formula  space group  theory  volume [Å³/atom]  observed
magnesite (MgCO3)  R-3c  r2SCAN meta-GGA  9.3  volume 9.32 Å³/atom (diffraction)
Ag₂BeSe₄Si  I4̄  r2SCAN meta-GGA  22.3  -
SrNi2(AsO4)2  R-3  r2SCAN+U  12.1  -
Magnéli phase V5O9  P-1  r2SCAN+rVV10  9.9  volume 9.99 Å³/atom (diffraction)
GdMn₂  R3̄m  r2SCAN meta-GGA  19.8  -
Cu₂RbS₃  C2/m  r2SCANh  25.5  -
Na3LaO3  Pm-3m  r2SCAN meta-GGA  16.4  -
La₄Mo₂O₁₁  P4₂/n  r2SCAN+U  14.1  -